Computed values

anatase TiO2 (I41/amd) / r2SCAN / bulk modulus: 199 GPa; vs measured: bulk modulus = 190 GPa (anatase, 298 K, isothermal)
wurtzite GaP / GFN1-xTB (tight binding) / bulk modulus: 69 GPa; vs measured: GaP (zincblende, F-43m): bulk modulus = 88.7 GPa
CsCl-type TiCo / r2SCAN / bulk modulus: 161 GPa; vs measured: bulk modulus = 154 GPa
BAlAsBi (P3m1, trigonal) / PBE / bulk modulus: 66 GPa
RbYOSe (Pmm2, orthorhombic), cell parameters taken from RbLaOSe / PBEsol / bulk modulus: 23 GPa
AlNO₄ (P3₂21, trigonal) / PBEsol / bulk modulus: 77 GPa
TiMoS₄ (P6̄m2, hexagonal) / GFN1-xTB (tight binding) (remark: doubtful: it relaxed to a cell whose proportions differ from the given one's by over 8%) / bulk modulus: 54 GPa
zincblende AgBr / r2SCAN+D3(BJ)+SOC / bulk modulus: 35 GPa; vs measured: AgBr (Fm-3m): bulk modulus = 40.6 GPa
MnFeCo (I4mm, tetragonal) / MACE-MPA-0 (machine-learned potential) / bulk modulus: 94 GPa
4H-SiC / SevenNet-0 (machine-learned potential) / bulk modulus: 207 GPa; vs measured: bulk modulus = 220 GPa (4H, 300 K, adiabatic, from measured elastic constants)
wurtzite AlAs (P6₃mc, hexagonal) / PBE / bulk modulus: 67 GPa; vs measured: AlAs (zincblende, F-43m): bulk modulus = 74 GPa
ZnSiBi₂ (P4/mmm, tetragonal) / MACE-MPA-0 (machine-learned potential) / bulk modulus: 50 GPa
B2 RuTi / PET-OMAD-S (machine-learned potential) / bulk modulus: 206 GPa
Na₂MgCd (P6₃/mmc, hexagonal) / MACE-MPA-0 (machine-learned potential) / bulk modulus: 19 GPa
GeSb₂O₆ (P3̄1m, trigonal) / MACE-MPA-0 (machine-learned potential) / bulk modulus: 86 GPa
Co₃Cu (P6̄m2, hexagonal) / SevenNet-0 (machine-learned potential) / bulk modulus: 172 GPa